Simulation summary

When As4N3F3 (C2/m) is calculated with DFT-PBEsol, the volume per atom is 12.9 Å3/atom. When CoPt4Pd3Si8 (Pm) is calculated with DFT-r2SCAN, the volume per atom is 14.5 Å3/atom. We ran DFT-PBE on VNbC2 (R-3m) and found that its volume per atom is 10.2 Å3/atom. When Ba2ZrTiO6 (P4mm) is calculated with PET-OMAD-S (machine-learned potential), the volume per atom is 13.7 Å3/atom. When Ag3Cu3In2 (Pmm2) (+2% uniaxial strain along [100]) is calculated with PET-OMat-S (machine-learned potential) (remark: doubtful: it relaxed to a cell whose proportions differ from the given one's by over 8%), the volume per atom is 18.1 Å3/atom. We ran SevenNet-l3i5 (machine-learned potential) on Li4MoFe3P4 (Amm2) and found that its volume per atom is 14.2 Å3/atom. When LaYV2O6 (P-3m1) (ferromagnetic (0001) planes stacked antiferromagnetically) is calculated with DFT-PBEsol, the volume per atom is 13.0 Å3/atom. We ran DFT-r2SCAN on Ta4Al3Ru (Im-3m) and found that its volume per atom is 16.2 Å3/atom. We ran PET-MAD-S 1.6+D3(BJ) (machine-learned potential) on As2S3 (arsenic trisulfide) (R-3m) and found that its volume per atom is 20.3 Å3/atom. In experiments on As2S3 (P21/c), the volume is 23.38 Å³/atom (diffraction). We ran PBE+D3(BJ) on Li2MgGeO4 (lithium magnesium germanate) (C2/m) and found that its volume per atom is 9.0 Å3/atom. We ran PBE+D3 on GeSe2 (germanium diselenide) (Ibam) and found that its volume per atom is 29.7 Å3/atom. When KNaAl2Te4 (I422) (uniaxial strain ε = +3% along [001]) is calculated with DFT-PBEsol, the volume per atom is 30.2 Å3/atom. We ran rigid-ion Morse (force field) on Zn2Sn3O8 (C2/m) (external pressure of 4.5 GPa) and found that its volume per atom is 11.9 Å3/atom. When Sn3GeTe4 (R3m) (biaxial ε∥ = +2.4%, (10-10) plane) is calculated with DFT-PBEsol, the volume per atom is 30.8 Å3/atom. We ran r2SCAN+D3(BJ) on Al2TeSe (P3m1) and found that its volume per atom is 27.9 Å3/atom. When Nb3Mo3Al2 (R32) (biaxial ε∥ = +2%, (0001) plane) is calculated with DFT-PBEsol, the volume per atom is 16.2 Å3/atom. When GeSi2N4 (Pm) is calculated with PET-OMAD-S (machine-learned potential), the volume per atom is 11.1 Å3/atom. When YRe2SiC (Cmcm) (-1.5% uniaxial strain along [100]) is calculated with PET-OMat-S (machine-learned potential), the volume per atom is 15.6 Å3/atom. When ZrPdNi2Si4 (Pm) is calculated with PET-OMat-S (machine-learned potential), the volume per atom is 14.4 Å3/atom. We ran DFT-PBEsol on Fe5Mn4Pt (P4/mmm) and found that its volume per atom is 11.2 Å3/atom. When NaBiSSe (I41md) (biaxial ε∥ = -0.5%, (110) plane) is calculated with DFT-PBE, the volume per atom is 25.4 Å3/atom. When ZrTe3 (P21/m) is calculated with DFT (LDA), the volume per atom is 28.1 Å3/atom. When it is measured, the volume is 28.95 Å³/atom (293 K, diffraction). When Ag2InGaTe4 (I-4) is calculated with DFT-PBE, the volume per atom is 33.3 Å3/atom. When CdMn5Te6 (C2/m) is calculated with MACE-MPA-0 (machine-learned potential) (remark: doubtful: it relaxed to a cell whose proportions differ from the given one's by over 8%), the volume per atom is 25.4 Å3/atom.